compound	space group	case	method	remark	result	experimental value
monoclinic Hf₂Sn₂S₃Se₅	Pm	neutral Va_Se defect (site 4 of 5), relative to the pure elements, supercell of 24 atoms	PBE+D3(BJ)	-	E_f 1.92 eV	-
tetragonal TiNbRu₂	P4/mmm	Co_Ru defect, substitution level 1/16	GGA-PBEsol	-	substitution energy E_sub 0.37 eV	-
PdNiSi2	Pmc21	-	GGA-PBEsol	doubtful: it includes the strain energy of another functional's geometry	E_form -0.57 eV per atom	-
orthorhombic NbW₃Se₈	Pmm2	neutral Va_Se defect (site 4 of 4), 24 atoms per supercell	r²SCAN+rVV10	-	electronic density of states near the Fermi level (within about 0.4 eV) 0.173 states/eV per atom	-
trigonal MgZn₂O₃	P3m1	neutral Va_Zn defect (site 2 of 4), 36 atoms per supercell	GGA-PBEsol	doubtful: the moment doesn't fit the electron count, so bands are partly filled on this k-mesh	total magnetization of the cell 1.39 μ_B; largest local magnetic moment (spin contribution) 0.316 μ_B	-
Al2B2As3Sb	Cm	-	SevenNet-l3i5 (machine-learned potential)	-	incompressibility 61 GPa	-
trigonal HfZr₂N₃	P-3m1	C_N defect (next to 6 Zr), dopant: C, 16.7%	r2SCAN meta-GGA	-	electronic density of states near the Fermi level (within about 0.4 eV) 0.279 states/eV per atom	-
α-KBH₄	F-43m	-	HSE06 hybrid DFT	-	calculated energy band gap 7.45 eV	-
trigonal Cs₂PtC₂	P-3m1	(11-20) face, thickness t = 8.6 Å	GGA-PBE	-	conduction band minimum below the vacuum level 1.63 eV	-
monoclinic CaC₂-II	-	-	HSE06@PBE	-	calculated smallest direct gap 3.916 eV	-
rhombohedral BiInO₃	R32	neutral In_Bi defect, relative to the pure elements, supercell of 30 atoms	PET-OMat-S (machine-learned potential)	-	E_f -0.99 eV	-
trigonal ScInAlN₃	P3m1	-	GGA-PBEsol	-	direction-averaged hole mass m_h (harmonic mean) 0.676 mₑ	-
SnPbSi6	R3m	(11-20) surface, 12.3 Å film	GGA-PBE	-	electron work function 4.77 eV	-
Mg3Zn2O5	R-3m	neutral Mg vacancy (site 2 of 2), 40-atom cell	r²SCANh	-	calculated width of the largest electronic gap close to E_F 3.721 eV; calculated energy separation between the highest filled and lowest empty states 0.000 eV; total magnetization of the cell 2 μ_B; largest local magnetic moment (spin contribution) 0.241 μ_B	-
monoclinic ordered Sc₀.₅In₀.₅N	C2/m	O_N defect (next to 2 In and 4 Sc), substitution level 1/16	GGA-PBEsol	-	unit cell dimension a 10.69 Å; lattice parameter b 3.227 Å; unit-cell edge length c 5.584 Å; mean dopant–neighbour distance over the 6 closest atoms 2.327 Å; ΔV_atom/V_atom 0.119 %	-
trigonal LaYO₃	P-3m1	(11-20) face, thickness t = 5.6 Å	HSE06 hybrid DFT	doubtful: the cell's symmetry or starting geometry may have kept it from a lower structure	conduction band minimum below the vacuum level 1.15 eV	-
tetragonal NbAs	I4₁md	-	PET-MAD-S 1.6 (machine-learned potential)	-	volume 17.6 Å³/atom	volume = 17.39 Å³/atom (diffraction)
hexagonal Ti₂AlN	P6₃/mmc	W_Ti defect, substitution level 1/16	PET-OMAD-S (machine-learned potential)	-	substitution energy E_sub 1.94 eV	-
monoclinic ordered Ge₀.₄Si₀.₆	Cm	-	GGA-PBEsol	-	unit cell dimension a 6.759 Å; lattice parameter b 19.52 Å; unit-cell edge length c 3.910 Å	-
rhombohedral InAlPSb	R3m	(11-20) face, thickness t = 8.4 Å	DFT-LDA	-	valence band maximum below the vacuum level 5.15 eV	-
cubic WC	-	-	PET-OMat-S (machine-learned potential)	-	volume 10.5 Å³/atom	WC (P-6m2): volume = 10.38 Å³/atom (300 K, diffraction)
rhombohedral BiSb	R3m	(11-20) face, thickness t = 11.2 Å	PET-MAD-S 1.6 (machine-learned potential)	-	E_surf 0.58 J/m^2	-
IrAl	-	thin (110)-oriented layer, approximately 11 Å thick	rev-vdW-DF2	-	calculated energy band gap 0.00 eV	-
alpha-SnO	-	nanosheet, thickness of 2 layers	DFT-LDA	-	valence band maximum below the vacuum level 4.56 eV	SnO (P4/nmm): ionisation energy = 4.65 eV (film, p-type, measured in air, photoelectron spectroscopy in air)